At the r²SCAN level, the (20-1) surface of Ni2CuB in C2/m (no spin) shows an E_vac − EF of 4.87 eV.
At the r²SCAN level, Sr4AuZn3 in Pmm2 shows a V/N of 30.9 Å³/atom.
According to optB86b-vdW, SnSe3 in P21/m has a formation energy per atom of -0.17 eV/atom.
At the r²SCAN level, Al3RhSc4 in Im-3m shows an incompressibility of 96 GPa.
According to AMSET without the carriers' screening of phonons (r²SCAN's bands fitted to HSE06's, with spin-orbit coupling), Ga4Sb2S9 in P-3c1 has a ratio of POP to total scattering rate for electrons in the pristine crystal at room temperature of 98 %, an AMSET n-type PF_best/PF_worst at room temperature and the optimal doping for the best axis of 1.9, a maximum n-type power factor along the best axis at room temperature (AMSET) of 3.7 μW/(cm K²), an electrical conductivity at an electron concentration of 10¹⁹ cm⁻³ and 300 K (AMSET) of 42 S/cm and a μe (n = 10¹⁹ cm⁻³, 300 K, AMSET) of 26 cm²/(V s).
At the r²SCAN+rVV10 level, Y2GeTe4 in C2/m shows a shear modulus G of 22 GPa and a Young modulus of 55 GPa.
At the r²SCANh level, Ga2InTe3 in C2/m shows a theoretical direct band gap of 1.89 eV, a theoretical fundamental gap including spin–orbit effects of 1.79 eV, a mass per unit volume of 5.20 g/cm³ and a signed distance to the hull of all other phases (positive above) of 18 meV/atom.
According to r²SCAN+DMFT at 600 K with a fixed double counting, paramagnetic, with an assumed rate for phonons, Mn2Fe3Al4 in P-3m1 has a DMFT resistivity in the paramagnetic state at 600 K of 152 μΩ-cm and a DMFT thermopower in the paramagnetic state at 600 K of 1 μV K⁻¹.
According to perturbation theory (r²SCAN), double perovskite BiNaCs2Cl6 has a clamped-ion permittivity ε∞ used for AMSET transport calculations of 2.9.
According to r²SCAN+rVV10, SnGe4Te4Se in R3m has a net magnetic moment μ of 0.00 μ_B/atom.
According to r²SCAN, In2Zr5N3 in R-3m has a net magnetic moment μ of 0.00 μ_B/atom.
At the r²SCAN level, thortveitite-type Sc2Ge2O7 shows a net magnetic moment μ of 0.00 μ_B/atom.
At the QSGW with the vertex level, ordered Cd0.8Zn0.2O in R3m shows a bandgap Eg (QSGW + vertex) of 2.14 eV and a smallest direct gap in vertex-corrected quasiparticle self-consistent GW of 2.14 eV. When Cd0.8Zn0.2O (alloy, Fm-3m) is measured, the optical gap is 2.52 eV (film, Optical gap).
According to r²SCAN, ordered InAs0.25P0.75 in Amm2 has a V/N of 26.4 Å³/atom.
According to Boltzmann equation in the hybrid HSE06, InRbO2 in R-3m (temperature: 300) has a mean phonon thermal conductivity at room temperature from Boltzmann transport with the HSE06 hybrid functional of 7.51 W/(m K), a min. principal κL (300 K, BTE, HSE06) of 5.35 W/(m K), a lattice thermal conductivity anisotropy ratio κ_max/κ_min at room temperature (BTE, HSE06) of 1.60, a mean relative phonon linewidth at room temperature (BTE, HSE06) of 2.38 % and a coherence fraction κC/κL at room temperature (HSE06, BTE) of 2.40 %.
At the r²SCAN level, V5Ba5O14 in P-3m1 shows a net magnetic moment μ of 0.04 μ_B/atom.